Calculated properties

Within hybrid DFT (HSE06), CaSnGeO5 (C2/c) is found to have a calculated direct band gap of 4.51 eV and a calculated band gap with SOC of 4.50 eV.

Al2Te2Se (Imm2) was studied in hybrid DFT (HSE06), where its calculated direct band gap equals 2.79 eV and its calculated band gap with SOC equals 2.70 eV.

Within hybrid DFT (HSE06), Mg2HgCdS4 (Pmn21) is found to have a calculated direct band gap of 2.72 eV and a calculated band gap with SOC of 2.71 eV.

LiZn2AlSe4 (I-42m) was studied in hybrid DFT (HSE06), where its calculated direct band gap equals 3.06 eV, its calculated band gap with SOC equals 2.94 eV, its crystallographic density Dx equals 4.33 g/cc and its energy above the convex hull of competing phases equals 5 meV per atom.

Within hybrid DFT (HSE06), CaGa4O7 (C2/c) is found to have a calculated direct band gap of 4.45 eV, a crystallographic density Dx of 4.38 g/cc and an energy above the convex hull of competing phases of -21 meV per atom.

Within hybrid DFT (HSE06), K2Mg3SiP4 (Ibam) is found to have a calculated direct band gap of 2.38 eV, a crystallographic density Dx of 2.05 g/cc and an energy above the convex hull of competing phases of 9 meV per atom.

Cu2GeSeS2 (Imm2) was studied in hybrid DFT (HSE06), where its calculated direct band gap equals 0.72 eV.

Within hybrid DFT (HSE06), CaIn2P2 (P63/mmc) is found to have a calculated direct band gap of 1.33 eV and a calculated band gap with SOC of 1.15 eV.

Within hybrid DFT (HSE06), Si2Se (Cmcm) is found to have a calculated direct band gap of 0.50 eV and a calculated band gap with SOC of 0.49 eV.

InAsTe3 (Cmc21) was studied in hybrid DFT (HSE06), where its calculated direct band gap equals 0.89 eV and its calculated band gap with SOC equals 0.52 eV.

LiTaN2 (R-3m) was studied in hybrid DFT (HSE06), where its calculated direct band gap equals 2.97 eV and its calculated band gap with SOC equals 2.09 eV.

Sr8Pa3IrF44 (P1) was studied in HSEsol, where its calculated direct band gap equals 2.15 eV, its crystallographic density Dx equals 4.66 g/cc and its energy above the convex hull of competing phases equals 87 meV per atom.

As measured, LiTaO3 (R3c) has a smallest direct gap of 4.9 eV (298 K). Within hybrid DFT (HSE06), LiTaO3 (Pnma) is found to have a calculated direct band gap of 4.27 eV.

BaLaAlO4 (P212121) was studied in hybrid DFT (HSE06), where its calculated direct band gap equals 6.07 eV.

Co2Mn3O8 (Pmn21) was studied in hybrid DFT (HSE06), where its calculated direct band gap equals 2.29 eV.

Measurements on Zn2InGaO5 (P63/mmc) find a band gap of 3.23 eV (powder, optical gap) and a band gap of 3.16 eV (powder, diffuse reflectance). Zn2InGaO5 (P63/mmc) was studied in hybrid DFT (HSE06), where its calculated direct band gap equals 3.07 eV, its calculated band gap with SOC equals 3.05 eV, its crystallographic density Dx equals 6.20 g/cc and its energy above the convex hull of competing phases equals 13 meV per atom.

Ga4TeSe3 (Cm) was studied in hybrid DFT (HSE06), where its calculated direct band gap equals 1.58 eV.

NdTm3S6 (P21/m) was studied in hybrid DFT (HSE06) (remark: 4f levels left out), where its calculated direct band gap equals 1.79 eV and its calculated band gap with SOC equals 1.77 eV.

1T-PtSe2 (P-3m1) was studied in hybrid DFT (HSE06), where its calculated direct band gap equals 0.87 eV.

As2Te2S (R-3m) was studied in hybrid DFT (HSE06), where its calculated direct band gap equals 1.09 eV and its calculated band gap with SOC equals 0.83 eV.

Ag2TeBr6 (R-3) was studied in hybrid DFT (HSE06), where its calculated direct band gap equals 2.93 eV and its calculated band gap with SOC equals 2.52 eV.

Within hybrid DFT (HSE06), CuAlP2S6 (C2) is found to have a calculated direct band gap of 2.79 eV.

FeSc7W12O48 (P1) was studied in hybrid DFT (HSE06), where its calculated direct band gap equals 4.37 eV.

Within hybrid DFT (HSE06), stibioclaudetite (SbAsO3) is found to have a calculated direct band gap of 4.65 eV.